{"compound": "AgLi2Sb", "space_group": "Fm-3m", "method": "PBEsol", "mean atomic volume [Å^3/atom]": 16.9, "observed": "AgLi2Sb (F-43m): volume = 17.83 Å³/atom (diffraction)"}
{"compound": "AuAg9In2", "space_group": "Cmmm", "method": "PET-MAD-S 1.6 (machine-learned potential)", "mean atomic volume [Å^3/atom]": 18.1}
{"compound": "Fe7Ni", "space_group": "Im-3m", "system": "-1.5% uniaxial strain along [110]", "method": "PBE", "mean atomic volume [Å^3/atom]": 11.5}
{"compound": "Cd2SnGeO6", "space_group": "R3", "method": "MACE-MPA-0 (machine-learned potential)", "mean atomic volume [Å^3/atom]": 12.7}
{"compound": "fcc Pt", "system": "+1.6% biaxial strain in the (001) plane", "method": "PET-OMAD-S (machine-learned potential)", "mean atomic volume [Å^3/atom]": 15.1, "observed": "unstrained Pt (Fm-3m): volume = 15.08 Å³/atom (diffraction)"}
{"compound": "cubic K3Sb", "space_group": "Fm-3m", "method": "PBEsol", "mean atomic volume [Å^3/atom]": 36.7, "observed": "volume = 38.29 Å³/atom (diffraction)"}
{"compound": "Al3PAs2", "space_group": "Imm2", "system": "-1.5% uniaxial strain along [010]", "method": "PBEsol", "mean atomic volume [Å^3/atom]": 21.9}
{"compound": "LuYAl2O6", "space_group": "R32", "system": "+1% biaxial strain in the (0001) plane", "method": "PET-MAD-S 1.6+D3(BJ) (machine-learned potential)", "mean atomic volume [Å^3/atom]": 10.0}
{"compound": "ScCu2GaO4", "space_group": "P312", "method": "MACE-MPA-0 (machine-learned potential)", "mean atomic volume [Å^3/atom]": 12.3}
{"compound": "Cu3AgBr4", "space_group": "P-43m", "system": "+2% biaxial strain in the (001) plane", "method": "GFN1-xTB (tight binding)", "mean atomic volume [Å^3/atom]": 26.3}
{"compound": "Ti2InN", "space_group": "P63/mmc", "system": "-2.25% uniaxial strain along [11-20]", "method": "LDA", "mean atomic volume [Å^3/atom]": 13.6}
{"compound": "Fe2Co6NiSi3", "space_group": "I4/mmm", "system": "-2% uniaxial strain along [100]", "method": "PBEsol", "mean atomic volume [Å^3/atom]": 10.5}
{"compound": "Na3LiS4", "space_group": "P-3m1", "method": "LDA", "mean atomic volume [Å^3/atom]": 19.2}
{"compound": "Hf3Ti5Si8", "space_group": "Pmm2", "method": "LDA", "mean atomic volume [Å^3/atom]": 15.1}
{"compound": "TiRu3Al6", "space_group": "Amm2", "system": "at 10 GPa", "method": "SevenNet-l3i5 (machine-learned potential)", "mean atomic volume [Å^3/atom]": 13.5}
{"compound": "In2Al2As3Bi", "space_group": "Pm", "method": "PBEsol+D3(BJ)", "mean atomic volume [Å^3/atom]": 26.7}
{"compound": "In5Ga3Se5S3", "space_group": "Pm", "system": "+2% biaxial strain in the (001) plane", "method": "PBE+D3", "mean atomic volume [Å^3/atom]": 28.0}
{"compound": "TaCrN2", "space_group": "P4/mmm", "system": "+4.5% biaxial strain in the (001) plane", "method": "optB86b-vdW", "mean atomic volume [Å^3/atom]": 10.6}
{"compound": "bct Sn", "space_group": "I4/mmm", "method": "WC", "mean atomic volume [Å^3/atom]": 26.2, "observed": "volume = 29.51 Å³/atom (diffraction)"}
{"compound": "SnSi4C5", "space_group": "Imm2", "system": "-1.5% biaxial strain in the (001) plane", "method": "GFN1-xTB (tight binding)", "mean atomic volume [Å^3/atom]": 11.4}
{"compound": "Pd6GeSi2", "space_group": "P-6", "system": "+3% biaxial strain in the (0001) plane", "method": "MACE-MPA-0 (machine-learned potential)", "mean atomic volume [Å^3/atom]": 14.9}
{"compound": "TiMo2NiGe8", "space_group": "Pm", "method": "PBE", "mean atomic volume [Å^3/atom]": 16.3}
{"compound": "Y3GaC", "space_group": "Pm-3m", "method": "PBE", "mean atomic volume [Å^3/atom]": 23.0}
{"compound": "SnSi3CGe3", "space_group": "Pmm2", "method": "PET-OMAD-S (machine-learned potential)", "mean atomic volume [Å^3/atom]": 19.6}